First-principles data

* PbMg2GePAs3 (P1): r2SCAN meta-GGA V/N 26 A^3/atom
* PdBaGeSi2 (I4mm): HSE06 hybrid DFT V/N 20 A^3/atom
* 3R-tungsten diselenide, +1% biaxial strain parallel to (0001): optB88-vdW V/N 22 A^3/atom; vs measured: unstrained WSe2 (P63/mmc): volume 20.15 Å³/atom (diffraction)
* ordered Cs0.5Rb0.5SrAs (P4mm): vdW-DF3-opt1 V/N 38 A^3/atom
* scandium tantalate (ScTaO4) (C2/c): DFT (PBEsol) V/N 11 A^3/atom
* Li2CdSnSe4 (I-42m): DFT (PBEsol) V/N 26 A^3/atom; vs measured: Li2CdSnSe4 (Pna21): volume 25.80 Å³/atom (293 K, diffraction)
* indium sulfide (In2S3) (Pbcn): r2SCAN meta-GGA V/N 22 A^3/atom; vs measured: In2S3 (R-3c): volume 21.83 Å³/atom (diffraction)
* thortveitite-type indium disilicate: DFT (PBEsol) V/N 12 A^3/atom; vs measured: volume 11.89 Å³/atom (300 K, diffraction)
* Ta5C2Ge2Sn (R3m): optB88-vdW V/N 18 A^3/atom
* Sr3NBi (Pm-3m): DFT (PBEsol) V/N 28 A^3/atom
* Pb2SSe (I41/amd): WC V/N 27 A^3/atom
* Li3PSSe3 (Cm): r2SCAN meta-GGA V/N 22 A^3/atom
* CoCeSi3 (Fmm2): SOGGA11 V/N 17 A^3/atom
* CoZr2Si2 (C2/m), ε_[100] = -3%, uniaxial: DFT (PBEsol) V/N 15 A^3/atom
* Ga4PN3 (Cm): DFT-LDA V/N 13 A^3/atom
* AlNbMn (P6_3/mmc): TM V/N 15 A^3/atom